{"formula": "Li2SbNbO6", "sg": "R-3, no. 148", "xc": "MACE-MPA-0+D3(BJ) (machine-learned potential)", "remark": "without LO-TO splitting", "highest optical phonon frequency at Γ [cm^-1]": 822}
{"formula": "Ti2NbVSi8", "sg": "Pmm2, no. 25", "xc": "revTPSS", "density of states within about 0.4 eV of the Fermi energy [states/eV per atom]": 0.429}
{"formula": "V2WTiO8", "sg": "Pm, no. 6", "xc": "PBE", "density of states within about 0.4 eV of the Fermi energy [states/eV per atom]": 0.388, "spin polarization P close to the Fermi level [%]": 69.29}
{"formula": "Zn6S2Se3Te", "sg": "Cm, no. 8", "case": "-1.2% [010] uniaxial strain", "xc": "PBEsol", "cell volume per atom [Å³ per atom]": 22.0}
{"formula": "YScInN3", "sg": "Imm2, no. 44", "xc": "LDA (VWN)", "calculated E_gap [eV]": 1.09}
{"formula": "Sn2ZrTiO6", "sg": "P4mm, no. 99", "xc": "LDA", "effective mass of electrons [mₑ]": 0.87}
{"formula": "BaSrZr2S6", "sg": "P-6m2, no. 187", "case": "at 4 GPa", "xc": "PET-OMAD-S (machine-learned potential)", "cell volume per atom [Å³ per atom]": 22.1}
{"formula": "ScLaO3", "sg": "R32", "xc": "SevenNet-l3i5 (machine-learned potential)", "remark": "without LO-TO splitting", "highest optical phonon frequency at Γ [cm^-1]": 559}
{"formula": "Sr2CuO2Br2", "sg": "I4/mmm", "case": "+1.5% uniaxial strain along [001]", "xc": "PBE+D3(BJ)", "remark": "doubtful", "axial stress under uniaxial loading (tensile positive) [GPa]": 0.224}
{"formula": "Cu3PS4", "sg": "Pmn21", "experiment": "a = 7.289, b = 6.334, c = 6.083 Å (single crystal, 296 K, single-crystal XRD, on the paper's own axes)", "xc": "PBEsol", "a-axis length [Å]": 7.163, "length of lattice vector b [Å]": 6.238, "cell length c [Å]": 5.990, "mass density [g/cm³]": 4.341, "average nearest-neighbor distance [Å]": 2.151, "d_min(Cu–first shell) [Å]": 2.239}
{"formula": "ZrTa3Si4", "sg": "Pmm2", "xc": "PBEsol", "a-axis length [Å]": 3.389, "length of lattice vector b [Å]": 7.898, "cell length c [Å]": 4.822, "mass density [g/cm³]": 9.602, "average nearest-neighbor distance [Å]": 2.643}
{"formula": "GeSi3C3Sn", "sg": "Pm, no. 6", "xc": "PBEsol", "cell volume per atom [Å³ per atom]": 15.0}